First-principles data

crystal & symmetry & case & method & remark & result & measured \\
\hline
wurtzite InP & P63mc & - & GGA-PBE & without LO-TO splitting & highest phonon wavenumber at q = 0 (without LO–TO splitting) 314 1/cm & InP (zincblende, F-43m): highest zone-centre phonon = 308.2 cm⁻¹ (4.2 K, quoted from earlier work) \\
Ag$_{9}$InSnSb & P4mm & uniaxial strain ε = +0.8% along [110] & GGA-PBE & - & volume per atom 19 A^3/atom & - \\
zincblende HgS & - & lattice parameters set to CdS values & GGA-PBE & - & G$_{H}$ 14.37 GPa; Hill Young's modulus E$_{H}$ 39.86 GPa; elastic stiffness coefficient c$_{11}$ 68.78 GPa; elastic stiffness coefficient c$_{12}$ 54.20 GPa; elastic stiffness coefficient c$_{44}$ 22.57 GPa; Poisson's ratio ν$_{H}$ in the Hill approximation 0.388 & unstrained HgS (cubic, F-43m): C11 = 81.3 GPa, C44 = 26.4 GPa; unstrained HgS (β, F-43m): C12 = 62.2 GPa (300 K) \\
AlN & F-43m & - & GGA-PBE & - & theoretical energy gap 3.3 eV & band gap = 5.34 eV (zincblende) \\